Crystal  Symmetry  Case  Theory  Remark  Result  experimental value
ZrSiC2  P3m1  (11-20) surface, 8.3 Å film  PET-OMAD-S (machine-learned potential)  -  γ_surf 1.2 J m-2  -
FeMnTe2(10-10) slab  P-3m1  10.8 Å thick  DFT (LDA)  doubtful: it includes the strain energy of another functional's geometry  γ_surf 0.9 J m-2  -
NNbTa  P3m1  neutral N vacancy, pure-element reservoirs, 27-atom supercell  PET-OMat-S (machine-learned potential)  -  E_form 2.5 eV  -
MoW4(0001) slab  R-3m  4.5 Å thick  AM05  -  E_vac − EF 3.5 eV  -
BaNbO6SrTi  Pmmm  -  MACE-MPA-0 (machine-learned potential)  -  volume 13 Å3/atom  -
gamma-GaSe  R3m  two-dimensional (2D) nanosheet, 3 monolayers  r²SCAN+D3(BJ)  -  calculated direct gap Eg,dir 1.865 eV  GaSe (R3m): band gap 3.5 eV (film, doped, 1 layer, 77 K, Scanning tunnelling spectroscopy)
rh-In2O3(0001) slab  -  9.7 Å thick  DFT-PBE  doubtful: it includes the strain energy of another functional's geometry  γ_surf 1.1 J m-2  -
L11 PtCu  R-3m  (11-20) surface, 9.5 Å film  DFT-PBEsol  -  average distance from each atom to its closest neighbor 2.575 Å; slab thickness d between the centres of the outermost atoms 7.896 Å; minimum distance between any two atoms 2.539 Å  -
AuCoLi2Mg4(11-20) slab  R-3m  4.5 Å thick  DFT-PBEsol  -  E_vac − EF 3.6 eV  -
PdZrWS6  Cm  sheet, 1 layer  PBE+D3(BJ)  -  average distance from each atom to its closest neighbor 2.405 Å; thickness d from the bottommost to the topmost atom 3.707 Å; lattice constant a 3.259 Å; unit cell dimension b 18.21 Å  -
CaCuP(11-20) slab  P63/mmc  6.0 Å thick  PET-MAD-S 1.6 (machine-learned potential)  -  γ_surf 1.3 J m-2  -
CuPt-type AlInP2(11-20) slab  -  6.1 Å thick  optB88-vdW  -  electron affinity 5.0 eV  -
andalusite (Al2O5Si)  -  -  PBE+D3(BJ)  doubtful: it includes the strain energy of another functional's geometry  formation energy per atom -3.0 eV per atom  formation enthalpy -2592 kJ/mol (298 K, NIST-JANAF thermochemical tables)
GeO4Si(1 0 0) slab  C2/m  13.1 Å thick  DFT-PBEsol  -  γ_surf 1.9 J m-2  -
3R-CaSi2(10-11) slab  R-3m  12.9 Å thick  DFT-PBE  -  E_vac − EF 3.9 eV  -
AsBiGaIn  R3m  -  r²SCAN+D4  doubtful: it includes the strain energy of another functional's geometry  formation energy per atom -0.2 eV per atom  -
SiTi(1 0 0) slab  Cmmm  9.1 Å thick  DFT-r2SCAN  doubtful: it includes the strain energy of another functional's geometry  γ_surf 1.7 J m-2  -
Cu6Zn(1 0 0) slab  C2/m  5.1 Å thick  PET-OMat-S (machine-learned potential)  -  γ_surf 1.6 J m-2  -
TaNbC  P3m1  neutral Nb vacancy, 27-atom cell  DFT-PBEsol  -  N(E) within ~0.4 eV of EF 0.491 states/eV per atom  -
HfSnS4  P2/m  sheet, 2 layers  PBE+D3(BJ)  -  electron affinity 6.3 eV  -
SeTe7W4  Pm  -  rev-vdW-DF2  -  calculated widest DOS gap near the Fermi level EF 0.779 eV; calculated energy of the lowest unoccupied state relative to the highest occupied state 0.779 eV  -
N4ScZr3  Pm-3m  -  DFT-PBE  -  ρ_calc 6.546 g/cm³; average distance from each atom to its closest neighbor 2.282 Å; mean nearest-neighbour (NN) distance of scandium for a coordination number of 6 2.282 Å; mean nearest-neighbour (NN) distance of zirconium for a coordination number of 6 2.282 Å  -
θ-TaN  P-6m2  -  PET-MAD-S 1.6 (machine-learned potential)  -  formation energy per atom -1.3 eV per atom  TaN (hexagonal): formation enthalpy -251 kJ/mol (298 K)
TiPtGe  R3m  neutral Ti vacancy, under -0.5% of biaxial strain in the (111) plane, 24-atom cell  DFT-PBEsol  -  mean radial displacement of the defect's first coordination shell (positive outward) -0.001 Å; largest displacement magnitude among host-lattice atoms 0.041 Å  -
BrClCuLi(11-20) slab  P3m1  5.8 Å thick  DFT-PBE  -  electron affinity 2.8 eV  -
L12 MnPt3  Pm-3m  -  PW91  -  N(E) within ~0.4 eV of EF 0.816 states/eV per atom; degree of spin polarisation around EF 28.60 %; maximum site-projected spin moment 3.835 μB  ordered moment 3.6 μB (Cu3Au type, for Mn, 77 K, neutron diffraction and magnetization)
GeSSe3Sn  Pm  -  DFT-HSE06  -  calculated Eg 0.8 eV  -
BaGe2Sn(0 0 1) slab  Cmcm  5.2 Å thick  DFT (LDA)  -  E_vac − EF 3.1 eV  -
Si4SnGe3  P21/m  -  SCAN  doubtful: it includes the strain energy of another functional's geometry  ΔH_mix relative to SiSn (R-3m) and SiGe (R-3m) 20.05 meV/atom  -
AgAu  P4/mmm  -  DFT (LDA)  doubtful  B0 167 GPa  -
S3SeZn4  Pmm2  -  TASK  -  harmonic mean of the directional hole effective masses 0.436 mₑ  -
C3HfTa2  P2/m  neutral C vacancy (site 3 of 4), pure-element reservoirs, 24-atom supercell  DFT-PBE  doubtful: it includes the strain energy of another functional's geometry  E_form 1.2 eV  -